DFT results

Q: What does r2SCAN give for MgAuIn [P4_2/mmc]?
A: The formation energy from the elements is -0.43 eV/atom.

Task: estimate the r2SCAN result for Y5Se7 [C2/m].
Answer: formation energy from the elements -2.17 eV/atom

Task: estimate the r2SCAN result for AgSCN [C2/c].
Answer: formation energy from the elements 0.21 eV/atom
Measurements on it find a formation enthalpy of 0.228 eV/atom (thiocyanate, 298 K).

Q: What does r2SCAN give for PbInBr3 [R3c]?
A: The formation energy from the elements is -0.92 eV/atom.

Q: What does r2SCAN give for LiLuF4 [I4_1/amd]?
A: The formation energy from the elements is -3.98 eV/atom.

Q: What does r2SCAN give for Li2PdPtH2 [P4/mmm]?
A: The formation energy from the elements is -0.46 eV/atom.

Task: estimate the r2SCAN result for Li2FeInO4 [Pmm2].
Answer: formation energy from the elements -1.87 eV/atom

Task: estimate the r2SCAN result for CuSe2 [Pa-3].
Answer: formation energy from the elements -0.13 eV/atom
Experiment gives CuSe2 (phase not stated) a formation enthalpy of -10.3 kcal/mol (298 K).

Task: estimate the r2SCAN+D4 result for GaCl3 [C2/m].
Answer: formation energy from the elements -1.35 eV/atom
Experiment gives GaCl3 (C2/m) a formation enthalpy of -525 kJ/mol (298 K, thermochemical tables).

Task: estimate the r2SCAN+rVV10 result for Ba2P2S6 [P2_1/c].
Answer: formation energy from the elements -1.40 eV/atom

Task: estimate the r2SCAN result for RbCr3As3 [P21/m] (no spin).
Answer: formation energy from the elements -0.17 eV/atom

Task: estimate the r2SCAN+D4 result for ordered W0.5Mo0.5Te2 [Pmma].
Answer: formation energy from the elements -0.20 eV/atom